Calculated properties

1. W2Mo2P5As3 in Cm: PET-OMAD-S (machine-learned potential) incompressibility 172 GPa
2. tetragonal CoPt$_3$ in #129: BEEF-vdW magnetic moment per atom 0.59 μ_B/atom; vs expt.: Co0.25Pt0.75 (Pm-3m): saturation moment per atom 0.7 μB
3. rhombohedral manganese disulphide in #166: TM magnetic moment per atom 1.00 μ_B/atom
4. tetragonal BaSrZrTaO$_6$ in #131: DFT-LDA (remark: doubtful: it includes the strain energy of another functional's geometry) energy relative to the F$\bar{4}$3m ordering -2.104 meV atom⁻¹
5. Cs4RbCuSb2 in R-3m, +2% uniaxial strain along [1-100], other dimensions held: GLLB-SC (remark: doubtful) hole eff. mass (directional harmonic avg.) 1.238 m0
6. Ta3Mn2Pd in P4/mmm: DFT (PBEsol) V/N 14.6 Å³/atom
7. tetragonal Sr$_2$PdCd in #123: OFR2 (remark: doubtful) average band velocity magnitude at E$_F$ 5.349 10⁵ m/s
8. orthorhombic CH$_3$GeNO in #62: SCAN+rVV10 computed energy band gap 5.41 eV
9. orthorhombic BaMgAgGa$_2$ in #22: PET-OMat-S (machine-learned potential) V/N 25.1 Å³/atom
10. trigonal CrMo$_2$O$_8$ in #164: r²SCAN+SOC N(E) within ~0.4 eV of E$_F$ 0.298 states/eV per atom, largest on-site spin moment 2.022 Bohr magnetons, largest single-atom μ$_{orb}$ (magnitude) 0.052 Bohr magnetons
11. rhombohedral Ti$_2$BiAs in #166: r²SCAN+rVV10 N(E) within ~0.2 eV of E$_F$ 0.638 states/eV per atom, average band velocity magnitude at E$_F$ 2.694 10⁵ m/s
12. monoclinic GaBiS in #12: r²SCAN+D3(BJ) V/N 27.0 Å³/atom
13. NbVO4 in Pmc21: DFT (PBEsol) incompressibility 68 GPa
14. CrHf2NbN4 in I-4m2: hybrid DFT (HSE06) largest on-site spin moment 3.314 Bohr magnetons
15. tetragonal Ta$_4$CrC$_4$ in #87: MACE-MPA-0 (machine-learned potential) formation energy -0.57 eV per atom
16. hexagonal WTa$_2$S$_4$Se$_2$ in #187: r²SCAN-L N(E) within ~0.2 eV of E$_F$ 0.602 states/eV per atom